Compound	Space group	Case	Theory	Remark	Result	measured
ordered Ge<sub>0.25</sub>Si<sub>0.75</sub>O<sub>2</sub>	C2, monoclinic	-2.25% biaxial strain in the (001) plane, other dimensions held	HSE06@PBE	-	theoretical band gap 6.63 eV	-
Hg<sub>2</sub>Mg<sub>3</sub>S<sub>4</sub>Se	R3m, rhombohedral	+2% biaxial strain in the (0001) plane	PW91	-	conduction-band effective mass 0.10 mₑ	-
AlTaO<sub>4</sub>	Cmc2<sub>1</sub>, orthorhombic	-	DFT-PBE	doubtful	reciprocal of the direction-averaged inverse hole effective mass 1.385 mₑ	-
CrTiHfN<sub>3</sub>	I4mm, tetragonal	+4.5% shear strain between [110] and [001]	CHGNet 0.3.0 (machine-learned potential)	-	strain-induced change in total energy 2.818 meV/atom; stress in shear 2.000 GPa	-
BaCaTi2O6	Fm-3m	on the lattice of BaSrTi2O6	DFT-PBEsol	-	theoretical band gap 1.73 eV	-
ZrSi	Cmmm, orthorhombic	-	PET-OMAD-S (machine-learned potential)	doubtful: it relaxed to a cell whose proportions differ from the given one's by over 8%	average volume per atom 17.5 Å³ per atom	ZrSi (Cmcm): volume = 17.49 Å³/atom (diffraction)
Al3AsSb2	P3m1	-	DFT (LDA)	-	theoretical band gap 0.23 eV	-
ordered ZrGe<sub>0.5</sub>Sn<sub>0.5</sub>	P3m1, trigonal	-	revPBE	-	electronic density of states near the Fermi level (within about 0.2 eV) 0.747 states/eV per atom	-
Si<sub>2</sub>CSn	Pmm2, orthorhombic	-	r²SCAN+rVV10	-	electronic density of states near the Fermi level (within about 0.2 eV) 0.242 states/eV per atom; average band velocity magnitude at E<sub>F</sub> 8.788 10⁵ m/s	-
open-framework Si (Si24)	-	-	DFT-r2SCAN	-	polycrystalline shear modulus in the Voigt-Reuss-Hill approximation 52.84 GPa; polycrystalline Young's modulus (Hill) 131.3 GPa; polycrystalline Poisson's ratio ν (Hill average) 0.242; Vickers hardness H<sub>V</sub> from an empirical formula 7.980 GPa; polycrystalline longitudinal elastic wave velocity v<sub>l</sub> 8.494 km s⁻¹	Si (Fd-3m): shear modulus = 68.1 GPa (treated as isotropic solid), Young's modulus = 165 GPa, Vickers hardness = 12 GPa, longitudinal speed of sound = 8.4 km/s (298 K); Si (amorphous): Poisson's ratio = 0.22 (298 K)
Hf<sub>6</sub>FeTeS	P-6, hexagonal	-	PET-OMat-S (machine-learned potential)	-	E<sub>form</sub> -0.50 eV/atom	-
orthorhombic CrVO<sub>4</sub>	Cmcm, orthorhombic	-	DFT-PBEsol	doubtful: it includes the strain energy of another functional's geometry	E<sub>form</sub> -2.38 eV/atom	-
Mg5AgAuZn5	Pm	-1.5% biaxial strain in the (010) plane	DFT-PBEsol	-	strain-induced change in total energy 1.565 meV/atom; average in-plane normal stress (+ tensile, − compressive) -0.980 GPa	-
ZrSi<sub>2</sub>N<sub>4</sub>	Pm, monoclinic	on the lattice of GeSi2N4	DFT-PBE	-	average nearest-neighbor distance 1.775 Å; mean distance d<sub>avg</sub> of the 4 nearest atoms from the Zr site 2.010 Å	-
SSeSn₅Te₃	#107	biaxial ε_∥ = +2%, (110) plane	CHGNet 0.3.0 (machine-learned potential)	-	strain-induced change in total energy 1.458 meV/atom; average in-plane normal stress (+ tensile, − compressive) 0.360 GPa	-
ordered RuGe<sub>0.5</sub>Si<sub>0.5</sub>	P2<sub>1</sub>, monoclinic	-3% biaxial strain in the (001) plane	SevenNet-l3i5+D3(BJ) (machine-learned potential)	-	average volume per atom 13.4 Å³ per atom	-